{"formula": "RbMoO5PCl", "sg": "P4/nmm", "xc": "r2SCAN+U", "atomic volume [Å^3/atom]": 18}
{"formula": "AlVO4", "sg": "P63mc", "xc": "r2SCAN", "atomic volume [Å^3/atom]": 21}
{"formula": "VMnF5", "sg": "C2/c", "xc": "r2SCAN+U", "atomic volume [Å^3/atom]": 13}
{"formula": "AlTh2H4", "sg": "I4/mcm", "xc": "r2SCAN", "atomic volume [Å^3/atom]": 14}
{"formula": "ordered Hf0.5Zr0.5O2", "sg": "P21/c", "xc": "r2SCAN", "atomic volume [Å^3/atom]": 13}
{"formula": "SnCu6O8", "sg": "Fm-3m", "xc": "r2SCAN", "atomic volume [Å^3/atom]": 13}
{"formula": "Ni3Te2", "sg": "P21/m", "xc": "r2SCAN", "atomic volume [Å^3/atom]": 17, "expt.": "volume 17.41 Å³/atom (diffraction)"}
{"formula": "PdNa2H4", "sg": "I4/mmm", "xc": "r2SCAN", "atomic volume [Å^3/atom]": 13}